Calculations on Li3Mg4Zn2 (P-3m1, no. 164) with r²SCAN yield a net magnetic moment μ of 0.0 μB per atom. With Boltzmann equation in the hybrid HSE06+D3, we obtain for As2Se3 (arsenic selenide) (P21/c, no. 14) (temperature: 300) a HSE06-BTE ⟨κl⟩ at 300 K of 2.21 W/m·K, a lattice contribution to the thermal conductivity at 300 K, minimized over direction (Boltzmann equation, HSE06 hybrid functional) of 0.95 W/m·K, a lattice thermal conductivity anisotropy ratio κ_max/κ_min at 300 K (BTE, HSE06) of 3.71, an average phonon linewidth-to-frequency ratio at 300 K from the Boltzmann transport equation with HSE06 of 0.99 % and an off-diagonal share of the lattice thermal conductivity at 300 K in an HSE06 BTE calculation of 4.02 %. In experiments on As2Se3 (phase not stated), the thermal conductivity is 1.4 W/(m K) (polycrystal, 300 K, approximate value). With r²SCAN, we obtain for a (01-15)-oriented surface of CuPt-ordered GaAs0.5P0.5 (remark: may be polar) a surface energy per unit area of 1.1 J m⁻². With HSE06, we obtain for monoclinic yttrium oxyhydroxide a calculated smallest direct gap of 5.85 eV. Calculations on SrZn2Sb2 (P-3m1, no. 164) with r²SCAN+rVV10, quasi-harmonic to first order yield an average linear thermal expansion coefficient from 300 to 1000 K calculated with r2SCAN of 14.1 ppm/°C, a (∂P/∂T)_V at 300 K (r2SCAN) of 2.03 MPa/K, a r2SCAN Grüneisen parameter γ at 300 K of 1.35 and a vdW-corrected r2SCAN CLTE at T = 300 K, averaged over the three axes of 13.74 ppm/°C. Calculations on MgHgSi2As4 (I-4, no. 82) with r²SCAN yield a ρ_calc of 5.09 g/cm^3, a decomposition energy (negative if stable) of 17 meV atom⁻¹ and a cohesive energy of 3.11 eV per atom. Calculations on Ag2InGaTe2Se2 (C2) with r²SCAN yield an average volume per atom of 29 Å³ per atom. With r²SCAN, we obtain for Mg5Se4S (Cmc21) (temperature: 300) a lattice thermal conductivity along the most conductive direction at 300 K (BTE, r2SCAN) of 12.90 W/m·K, a mean κ_lat at 300 K with no phonon–isotope scattering (r2SCAN phonon BTE) of 11.17 W/m·K, a four-phonon contribution to the total scattering rate of heat-carrying phonons at 300 K (BTE, r2SCAN) of 11.8 %, a mean free path above which phonons carry half of the heat at 300 K (Boltzmann transport, r²SCAN) of 127.4 nm, an aa component of the lattice thermal conductivity tensor at 300 K (BTE with r2SCAN force constants) of 8.64 W/m·K and a component of the lattice thermal conductivity tensor along b at 300 K (DFT-r2SCAN, BTE) of 10.37 W/m·K. Calculations on beta-As2Te3 (R-3m) with HSE06+D3 yield an average volume per atom of 26 Å³ per atom. As measured, As2Te3 (C2/m) has a volume of 28.35 Å³/atom (300 K, diffraction). Calculations on chalcopyrite zinc tin phosphide (I-42d, no. 122) with r²SCAN+rVV10 yield a lattice thermal conductivity along the most conductive direction at 300 K (BTE, r2SCAN) of 41.13 W/m·K and an increase in lattice thermal conductivity on isotopic purification at 300 K (dispersion-corrected r2SCAN) of 15.21 %. With r²SCAN, we obtain for a (001)-oriented surface of stannite copper cadmium tin sulfide (I-42m, no. 121) (remark: may be polar) a surface energy per unit area of 1.0 J m⁻². With r²SCAN+rVV10, we obtain for Zn5Te4Se (Imm2) a shear modulus G of 26 GPa and an elastic modulus (E) of 67 GPa. With AMSET (on r²SCAN's bands), we obtain for ilmenite sodium bismuthate a photodiode electron mobility μn of 69.1 cm²/(V s) and a photodiode hole mobility μh of 1.1 cm²/(V s). Calculations on wurtz-kesterite Li2ZnGeSe4 with the Wannier-Mott model (on r²SCAN's masses and permittivity) (remark: by the Wannier-Mott model) yield a calculated exciton binding energy included in the optical gap of 0.11 eV. Calculations on epsilon-ditungsten carbide with PBEsol yield a ρ_calc of 17.05 g/cm^3, a decomposition energy (negative if stable) of 83 meV atom⁻¹ and an electronic DOS g(EF) of 0.56 per eV per atom. In the lab, W2C (hexagonal (L'3), P63/mmc) shows a density of 17.34 g/cm³ (X-ray density). With r²SCAN, we obtain for a (110)-oriented surface of tetragonal tungsten bronze Ba3Nb5O15 a work function Φ of 2.4 eV.